Computed values

Cu₃CdO₄ (Pm) by PBEsol -> volume 12 Å³/atom
W₂SSe₃ (P-3m1), P-3m1-ordered, unlike-pair fraction 5% by SevenNet-l3i5+D3(BJ) (machine-learned potential) -> volume 19 Å³/atom
cobalt pentlandite (Co₉S₈), (001)-plane biaxial strain: +0.75% by PBE -> volume 14 Å³/atom; vs experiment: unstrained Co9S8 (Fm-3m): volume = 14.39 Å³/atom (diffraction)
Ge₂BiSbTe₅ (R3m) by optB88-vdW -> volume 33 Å³/atom
BiSbTe₃ (R3m), +1.5% uniaxial deformation along [1-100] by PBE+D3(BJ) -> volume 33 Å³/atom
Sn₄NiCu₇Ca₃ (P6₃mc) by PBE -> volume 19 Å³/atom
Zn₅Hg₂S₆Te (R3m), (0001)-plane biaxial strain: +2% by Stillinger-Weber (force field) -> volume 23 Å³/atom
Fe₅B₂Si (I4/mcm) by PBE -> volume 10 Å³/atom
Ti₂SiO₆ (C2) by AM05 (remark: doubtful) -> volume 18 Å³/atom
SnSiO₄ (C2), +1% uniaxial deformation along [100] by PET-OMat-S (machine-learned potential) -> volume 19 Å³/atom
InScO3 (Pm-3m) by r2SCAN -> volume 13 Å³/atom
Bi₃Ga₂In (P3m1), (0001)-plane biaxial strain: -0.8% by PBEsol -> volume 33 Å³/atom
Al₂GaAsSb₂ (P3m1), (0001)-plane biaxial strain: -1.5% by LDA -> volume 26 Å³/atom
NiPtSi (P6₃/mmc), at a pressure of 2.5 GPa by PBEsol -> volume 12 Å³/atom
CaTiO3 (P4mm) by PBEsol -> volume 12 Å³/atom; vs experiment: CaTiO3 (Pnma): volume = 11.18 Å³/atom (298 K, diffraction)
HfZrPb₂O₆ (Fm-3m) by r2SCAN -> volume 14 Å³/atom
Sn₂NiCu₃Ag₂ (Pm), -3% uniaxial deformation along [010] by PBE -> volume 16 Å³/atom
Sn₂PbBaO₆ (P4/mmm), +1.6% uniaxial deformation along [110] by PBEsol -> volume 14 Å³/atom
orthorhombic perovskite TiBaO₃ by PBE+U -> volume 13 Å³/atom; vs experiment: volume = 12.85 Å³/atom (diffraction)
Li2TiGeO5 (P4/nmm), at 5 GPa by PBEsol -> volume 10 Å³/atom
ZrSi₂N₄ (Pm), -2.4% uniaxial deformation along [010] by PET-OMat-S (machine-learned potential) -> volume 12 Å³/atom
Al₅Cu₃ (Pm), (001)-plane biaxial strain: -1.2% by PBE -> volume 14 Å³/atom
ZnSn₃O₄ (Fmm2) by PBE+D3(BJ) -> volume 17 Å³/atom
Ga₅NiLu₃ (P-62m) by PBE -> volume 19 Å³/atom
TiSi₂O₆ (C222), (001)-plane biaxial strain: -0.75% by PBEsol -> volume 16 Å³/atom
Ti₃SrBa₂O₉ (Cmmm), at a pressure of 5 GPa by MACE-MPA-0 (machine-learned potential) -> volume 12 Å³/atom
FeK₃F₆ (Fm-3m) by PBE+U -> volume 18 Å³/atom
GeSSe (P1) by PBEsol -> volume 25 Å³/atom
CrB-type ZrSi by r2SCAN -> volume 18 Å³/atom; vs experiment: volume = 17.49 Å³/atom (diffraction)
In₅PAs₄ (I-4m2), (001)-plane biaxial strain: +4.5% by PET-OMat-S+D3(BJ) (machine-learned potential) -> volume 29 Å³/atom
MoTi₂CN₂ (P-3m1) by r2SCAN -> volume 10 Å³/atom
quartz-type BPO₄ by PBE -> volume 10 Å³/atom; vs experiment: volume = 9.48 Å³/atom (diffraction)